Q: What does r²SCAN give for IrCo7 (space group No. 225)?
A: The computed energy band gap is 0.00 eV.

Q: What does HSE06+D3 give for Cu2SiO6Se (space group No. 14)?
A: The computed energy band gap is 3.90 eV.

Q: What does r²SCAN give for VAl2MnS5 (space group No. 6)?
A: The computed energy band gap is 0.89 eV.

Q: What does HSE06 give for γ-Ca2SiO4 (space group Pnma)?
A: The computed energy band gap is 5.93 eV.

Q: What does HSE06 give for CoCa2O4 (space group No. 70)?
A: The computed energy band gap is 2.86 eV.

Task: estimate the r²SCAN+rVV10 result for MoNi3As3 (space group Pnma).
Answer: computed energy band gap 0.00 eV

Task: estimate the HSE06 result for Cu16Fe6O17 (space group C2).
Answer: computed energy band gap 2.09 eV

Q: What does r²SCAN give for MgB3N3Se (space group No. 2)?
A: The computed energy band gap is 3.36 eV.

Q: What does r²SCAN+U give for La2CuO4 (space group Cmce)?
A: The computed energy band gap is 1.69 eV.

Q: What does HSE06+D3 give for In4Sb3As (space group No. 215)?
A: The computed energy band gap is 0.43 eV.

Measurements on CaNi2 (Fd-3m) find a band gap of 0 eV (a metal, no gap).
Q: What does r²SCAN give for CaNi2 (space group I41/amd)?
A: The computed energy band gap is 0.00 eV.

Q: What does r²SCAN+U+rVV10 give for NiSbO5P (space group No. 14)?
A: The computed energy band gap is 3.41 eV.

Task: estimate the r²SCAN result for NiMn5Ti4Ge2 (space group No. 38).
Answer: computed energy band gap 0.00 eV

Q: What does r²SCAN give for WSi3 (space group Pbcm)?
A: The computed energy band gap is 0.00 eV.

Task: estimate the DD-r²SCANH with spin-orbit coupling result for VO5As (space group No. 9).
Answer: computed energy band gap 5.59 eV

Q: What does r²SCAN give for Al2As3F15 (space group No. 157)?
A: The computed energy band gap is 6.11 eV.

Q: What does r²SCAN+U give for RuSrO5 (space group No. 181)?
A: The computed energy band gap is 1.49 eV.

Q: What does HSE06 with spin-orbit coupling give for Bi2PbAg2Ba4Te4Se2 (space group No. 166)?
A: The computed energy band gap is 0.13 eV.

Task: estimate the r²SCAN result for Fe2Ni2Ir (space group P21/m).
Answer: computed energy band gap 0.00 eV

Q: What does r²SCAN+rVV10 give for ZrAs2Se5 (space group P-1)?
A: The computed energy band gap is 0.37 eV.

Task: estimate the HSE06 result for FeSiN2 (space group No. 33).
Answer: computed energy band gap 3.44 eV

Q: What does r²SCAN give for Cu3Zn2O5 (space group P1)?
A: The computed energy band gap is 0.09 eV.

Task: estimate the r²SCAN result for CrGe4 (space group No. 51).
Answer: computed energy band gap 0.00 eV

Q: What does r²SCAN+rVV10 give for Zn3CrP4 (space group No. 12)?
A: The computed energy band gap is 0.00 eV.

Task: estimate the r²SCAN result for Al2InMn (space group No. 123).
Answer: computed energy band gap 0.00 eV

Task: estimate the r²SCAN+rVV10 result for Cd3Hg2Se5 (space group No. 119).
Answer: computed energy band gap 0.26 eV

Q: What does HSE06 give for FeCaLiN2 (space group No. 156)?
A: The computed energy band gap is 2.13 eV.

Task: estimate the r²SCAN+U result for InFeZnO4 (space group No. 10).
Answer: computed energy band gap 2.18 eV

Task: estimate the HSE06 result for SrNaI3 (space group No. 148).
Answer: computed energy band gap 4.93 eV

Task: estimate the r²SCAN+U+rVV10 result for RuCrSbO7 (space group No. 13).
Answer: computed energy band gap 0.00 eV

Q: What does r²SCAN give for CdNa4OF4 (space group No. 123)?
A: The computed energy band gap is 0.97 eV.

Q: What does r²SCAN give for In2Zn3N4 (space group No. 194)?
A: The computed energy band gap is 0.00 eV.